Computed values

cubic double perovskite barium magnesium tungstate by r2SCAN (remark: without LO-TO splitting) → highest phonon wavenumber at q = 0 (without LO–TO splitting) 811 1/cm; vs experiment: highest zone-centre phonon 812 cm⁻¹ (powder, Raman)
CuAs2O4 (space group P42/mbc) by PBE+D3 (remark: without LO-TO splitting) → highest phonon wavenumber at q = 0 (without LO–TO splitting) 741 1/cm; vs experiment: highest zone-centre phonon 810 cm⁻¹ (micro-Raman)
gurimite (barium orthovanadate) by BLYP (remark: without LO-TO splitting) → highest phonon wavenumber at q = 0 (without LO–TO splitting) 827 1/cm
NaCl-type ytterbium monosulfide by B3LYP (remark: without LO-TO splitting) → highest phonon wavenumber at q = 0 (without LO–TO splitting) 170 1/cm; vs experiment: zone-centre TO phonon 199 cm⁻¹ (IR)
211 MAX phase Ta2AlC by revPBE (remark: without LO-TO splitting) → highest phonon wavenumber at q = 0 (without LO–TO splitting) 653 1/cm
trigonal BiTeI (bismuth telluride iodide) (space group P3m1) by revTPSS (remark: without LO-TO splitting) → highest phonon wavenumber at q = 0 (without LO–TO splitting) 150 1/cm; vs experiment: highest zone-centre phonon 150 cm⁻¹ (trigonal layered ambient-pressure phase, single crystal, polarised Raman spectroscopy)
cubic LiF (lithium fluoride) (space group Fm-3m) by PET-OMat, harmonic, on a structure that the potential relaxed and DFT didn't (remark: without LO-TO splitting) → highest phonon wavenumber at q = 0 (without LO–TO splitting) 255 1/cm; vs experiment: highest zone-centre phonon 305.2 cm⁻¹
chalcopyrite ZGP (space group I-42d) by PBE (remark: without LO-TO splitting) → highest phonon wavenumber at q = 0 (without LO–TO splitting) 373 1/cm; vs experiment: highest zone-centre phonon 399 cm⁻¹ (optical phonon spectroscopy)
zinc-blende aluminum arsenide (space group F-43m) by LAK (remark: without LO-TO splitting) → highest phonon wavenumber at q = 0 (without LO–TO splitting) 362 1/cm; vs experiment: highest zone-centre phonon 363 cm⁻¹ (zinc blende, Raman)
orthorhombic KNb3O8 (potassium triniobate) (space group Cmcm) by RPBE (remark: without LO-TO splitting) → highest phonon wavenumber at q = 0 (without LO–TO splitting) 947 1/cm
wurtzite cadmium selenide by MS2 (remark: without LO-TO splitting) → highest phonon wavenumber at q = 0 (without LO–TO splitting) 183 1/cm
SrBi2Nb2O9 (space group Cmc21) by vdW-DF3-opt2 (remark: without LO-TO splitting) → highest phonon wavenumber at q = 0 (without LO–TO splitting) 863 1/cm
wurtzite indium(III) nitride by LAK (remark: without LO-TO splitting) → highest phonon wavenumber at q = 0 (without LO–TO splitting) 567 1/cm; vs experiment: InN (F-43m): highest zone-centre phonon 457 cm⁻¹ (film, Raman scattering)
wulfenite (lead(II) molybdate) (space group I4_1/a) by AM05 (remark: without LO-TO splitting) → highest phonon wavenumber at q = 0 (without LO–TO splitting) 870 1/cm; vs experiment: highest zone-centre phonon 876 cm⁻¹ (tetragonal wulfenite, powder, Raman spectroscopy)
inverse spinel NFO (space group Imma) by RPBE (remark: without LO-TO splitting) → highest phonon wavenumber at q = 0 (without LO–TO splitting) 579 1/cm; vs experiment: NiFe2O4 (spinel, Fd-3m): highest zone-centre phonon 700 cm⁻¹ (powder, Raman)
WOCl4 (space group I4) by LAK (remark: without LO-TO splitting) → highest phonon wavenumber at q = 0 (without LO–TO splitting) 880 1/cm
orthorhombic SbSeI (antimony selenoiodide) (space group Pnma) by PET-MAD, harmonic, on a structure that the potential relaxed and DFT didn't (remark: without LO-TO splitting) → highest phonon wavenumber at q = 0 (without LO–TO splitting) 213 1/cm; vs experiment: SbSeI (Pnma): highest zone-centre phonon 206 cm⁻¹ (film, Raman scattering)
stannite-type CCoTS by HSE06+D3 (remark: D3 may have made this false; without LO-TO splitting) → highest phonon wavenumber at q = 0 (without LO–TO splitting) 375 1/cm
CsCl-type thallous iodide (space group Pm-3m) by optB88-vdW (remark: without LO-TO splitting) → highest phonon wavenumber at q = 0 (without LO–TO splitting) 33 1/cm; vs experiment: zone-centre TO phonon 52 cm⁻¹ (CsCl type)
rock-salt nickel monoxide by vdW-DF-cx (remark: without LO-TO splitting) → highest phonon wavenumber at q = 0 (without LO–TO splitting) 364 1/cm; vs experiment: highest zone-centre phonon 399 cm⁻¹ (at room temperature, by infrared reflectivity, on a single crystal)
monoclinic KPb2Cl5 (potassium lead chloride) (space group P2_1/c) by optB88-vdW (remark: it relaxed far from the starting structure; without LO-TO splitting) → highest phonon wavenumber at q = 0 (without LO–TO splitting) 214 1/cm
Ta4AlC3 MAX phase by HSE06+D3 (remark: without LO-TO splitting) → highest phonon wavenumber at q = 0 (without LO–TO splitting) 727 1/cm; vs experiment: highest zone-centre phonon 685 cm⁻¹ (α, highest Raman-active mode, E1g, Raman spectroscopy)
wurtzite aluminum nitride (space group P6_3mc) by vdW-DF2 (remark: without LO-TO splitting) → highest phonon wavenumber at q = 0 (without LO–TO splitting) 707 1/cm; vs experiment: AlN (F-43m): highest zone-centre phonon 646 cm⁻¹ (film, infrared spectroscopic ellipsometry)
scheelite-type strontium molybdate by PET-MAD, harmonic, on a structure that the potential relaxed and DFT didn't (remark: without LO-TO splitting) → highest phonon wavenumber at q = 0 (without LO–TO splitting) 864 1/cm; vs experiment: highest zone-centre phonon 886 cm⁻¹ (powder, FT-Raman)